According to SevenNet-l3i5 (machine-learned potential), Cd4ZnSe3STe [No. 5] (C2 configuration, 50% heteroatomic pairs) has an isotropic aggregate VS of 1.686 km/s and a ΘD (elastic) of 183.9 K. According to r2SCAN+SOC, BaAuZn intermetallic [No. 63] has a calculated VBM–CBM gap of 0.00 eV. At the LAK level, trigonal barium disilicide [No. 164] shows a D(E) averaged from about 0.2 eV below to about 0.2 eV above EF of 0.252 states/eV per atom and a ⟨vF⟩ of 5.703 10⁵ m/s. According to r2SCAN, Ag3Zn2F7 [I4/mmm] (at 16 GPa) (remark: doubtful) has a direction-averaged hole mass mh (harmonic mean) of 3.064 m0. At the SevenNet-l3i5 (machine-learned potential) level, Nb5W4Ta [P4/mmm] shows an elastic stiffness coefficient c44 of 30.00 GPa, a Poisson's ratio (Voigt–Reuss–Hill average) of 0.421, a polycrystalline longitudinal sound velocity of 4.550 km/s, an isotropic aggregate VS of 1.684 km/s and a ΘD (elastic) of 220.1 K. At the r2SCAN level, Ba2CN2Cl2 [No. 12] (remark: without LO-TO splitting) shows an ω_max(Γ) of 2042 cm⁻¹. At the PBEsol level, the cesium copper arsenide Cs5CuAs2 [No. 166] shows a heat of formation of -0.31 eV per atom. According to LAK, the calcium iron molybdenum oxide Ca2FeMoO6 [No. 225] (remark: doubtful: it includes the strain energy of another functional's geometry) has a heat of formation of -2.41 eV per atom. According to MACE-MPA-0 (machine-learned potential), Mn2Co3Au3 intermetallic [No. 47] has a lowest zone-center optical phonon frequency (negative if imaginary) of 74.35 cm⁻¹. At the PET-OMat-S (machine-learned potential) level, zinc-blende CdS [F-43m] (+2% uniaxial strain along [110]) shows a volume per atom of 26.3 Å^3/atom. When unstrained CdS (F-43m) is measured, the volume is 24.81 Å³/atom (diffraction). At the Stillinger-Weber (force field) level, ordered Cd0.25Zn0.75Se [No. 115] shows an elastic stiffness coefficient c44 of 30.13 GPa, a Poisson's ratio (Voigt–Reuss–Hill average) of 0.298, a polycrystalline longitudinal sound velocity of 4.298 km/s, an isotropic aggregate VS of 2.304 km/s and a ΘD (elastic) of 265.8 K. At the r2SCAN level, wurtzite CdO [P63mc] (+2% uniaxial strain along [11-20]) shows an E_strained − E_unstrained of 0.839 meV atom⁻¹ and a uniaxial tensile stress (negative in compression) of 0.776 GPa. According to optB88-vdW, C14H8S2 [P21/c] (at 8 GPa) has an average electron effective mass of 1.17 m0. At the HSE06 level, MoPt3 intermetallic [No. 221] ((001) biaxial strain, ε∥ = +1.5%, ε⊥ = 0) shows a D(E) averaged from about 0.2 eV below to about 0.2 eV above EF of 0.556 states/eV per atom, a near-EF spin polarization of 72.27 %, a maximum site-projected spin moment of 1.956 μ_B, an E_strained − E_unstrained of 11.85 meV atom⁻¹ and a mean in-plane stress (negative in compression) of 7.940 GPa. At the PBEsol level, CoPt2Pd5 intermetallic [No. 139] (remark: doubtful) shows a magnetic moment of 0.50 μB/atom. At the HSE12s+SOC level, Ba5Sr3Ca2Zn2 intermetallic [No. 107] (I4mm configuration, 53% heteroatomic pairs) shows a D(E) averaged from about 0.4 eV below to about 0.4 eV above EF of 1.120 states/eV per atom. According to MACE-MPA-0 (machine-learned potential), ordered Hf0.75Ti0.25P [No. 13] has a ΘD (elastic) of 385.8 K. According to HSE06, the tantalum molybdenum oxide TaMo2O8 [No. 164] has a D(E) averaged from about 0.4 eV below to about 0.4 eV above EF of 0.220 states/eV per atom. According to SevenNet-l3i5 (machine-learned potential), La4CoBi2 [I4/mmm] has an elastic stiffness coefficient c44 of 3.70 GPa, a Poisson's ratio (Voigt–Reuss–Hill average) of 0.413, a polycrystalline longitudinal sound velocity of 2.943 km/s, an isotropic aggregate VS of 1.134 km/s and a ΘD (elastic) of 118.6 K. At the SevenNet-0 (machine-learned potential) level, LuGaB2O6 [No. 148] shows a Voigt–Reuss–Hill shear modulus of 73.70 GPa, a modulus of elasticity (Hill average) of 191.1 GPa, an elastic stiffness coefficient c11 of 313.9 GPa, an elastic stiffness coefficient c12 of 123.4 GPa, an elastic stiffness coefficient c13 of 94.65 GPa and an elastic stiffness coefficient c33 of 199.3 GPa. According to PBEsol, Ca2Au2Ga3Al intermetallic [No. 8] (+3.6% [100] uniaxial strain) has a D(E) averaged from about 0.2 eV below to about 0.2 eV above EF of 0.297 states/eV per atom, an E_strained − E_unstrained of 8.499 meV atom⁻¹ and a uniaxial tensile stress (negative in compression) of 3.837 GPa. According to PBEsol, yttrium(III) selenide (Y2Se3) [No. 206] has a direction-averaged hole mass mh (harmonic mean) of 0.565 m0. According to TPSS, LiBi intermetallic [No. 221] has a volume per atom of 23.0 Å^3/atom. At the PET-OMat-S (machine-learned potential) level, Cu4In3Sn3 [P3m1] shows a heat of formation of 0.00 eV per atom. At the PBEsol level, BAl6N6Sb [No. 160] shows a volume per atom of 11.6 Å^3/atom. At the HSE06 level, Zr2Fe2Cu intermetallic [No. 15] shows a D(E) averaged from about 0.2 eV below to about 0.2 eV above EF of 0.508 states/eV per atom. At the PET-OMat-S (machine-learned potential) level, C40 tantalum disilicide shows an elastic stiffness coefficient c44 of 120.4 GPa, a Poisson's ratio (Voigt–Reuss–Hill average) of 0.212, a polycrystalline longitudinal sound velocity of 6.276 km/s, an isotropic aggregate VS of 3.795 km/s and a ΘD (elastic) of 509.8 K. Experimentally, TaSi2 (P6422) has a C44 of 143.7 GPa (295 K, resonant ultrasound spectroscopy), a Poisson's ratio of 0.1892 (single crystal, resonant ultrasound spectroscopy) and a Debye temperature of 552 K (from elastic constants by resonant ultrasound spectroscopy). According to N12-SX, a sheet of ordered GeSe0.5Te0.5 (under an in-plane biaxial strain of -0.75%) (remark: doubtful: it relaxed to a cell whose proportions differ from the given one's by over 8%) has an ionization potential (IP) of 4.22 eV. At the r2SCAN level, Ni2Ag2Cu3Al3 [Cm] shows a heat of formation of -0.10 eV per atom. According to SevenNet-l3i5 (machine-learned potential), KHgNO3Cl2 [No. 194] has an incompressibility of 14 GPa. At the PBEsol level, ordered Sc3Zr0.5Ti0.5 [No. 25] shows a D(E) averaged from about 0.2 eV below to about 0.2 eV above EF of 1.690 states/eV per atom, a near-EF spin polarization of -8.74 % and a maximum site-projected spin moment of 0.579 μ_B. According to r2SCAN, the barium lanthanum tin oxide BaLaSn2O6 [No. 123] has a volume per atom of 14.7 Å^3/atom.